[r²SCAN+rVV10] AgHgGa3Sb4 (space group P-43m): energy of formation = 0.0 eV/atom
[r2SCAN meta-GGA] ZrRuO4 (space group P-1): largest atomic moment = 1.10 μB, magnetisation = 0.01 T, size of the spin polarisation at Fermi level = 2 %
[r2SCAN meta-GGA] Au3AlO4 (space group #2): density = 10.95 g/cm³, energy above competing phases = 69 meV/atom, cohesive energy = 4.19 eV/atom
[r²SCAN+rVV10] Cr2RuS5 (space group #15): calculated least direct gap = 0.63 eV
[r2SCAN meta-GGA] lithium rhenate(VII) (space group #216): volume = 31 Å³/atom; vs measured: LiReO4 (P-1): volume 14.47 Å³/atom (diffraction)
[r2SCAN meta-GGA] Cu2Co3O5 (space group #156): bulk modulus = 185 GPa
[r²SCAN+rVV10] AuScTe3 (space group #62): density = 7.08 g/cm³, energy above competing phases = 129 meV/atom, cohesive energy = 3.74 eV/atom, states at Fermi level = 0.19 per eV per atom
[r2SCAN meta-GGA] LiAgAt2 (space group #113): volume = 32 Å³/atom
[r²SCAN+rVV10] MoCrRh6 (space group P-6m2), (10-11) surface: surface energy = 3.1 J/m2
[r²SCAN+rVV10] GeV2S7 (space group #1): density = 3.54 g/cm³, energy above competing phases = 160 meV/atom, cohesive energy = 4.15 eV/atom
[r2SCAN meta-GGA] Mn3CoIr4 (space group P63/mmc): net moment = 0.0 μB/atom
[r2SCAN meta-GGA] ordered Ba0.5Ca0.5Sn2 (space group #164): volume = 33 Å³/atom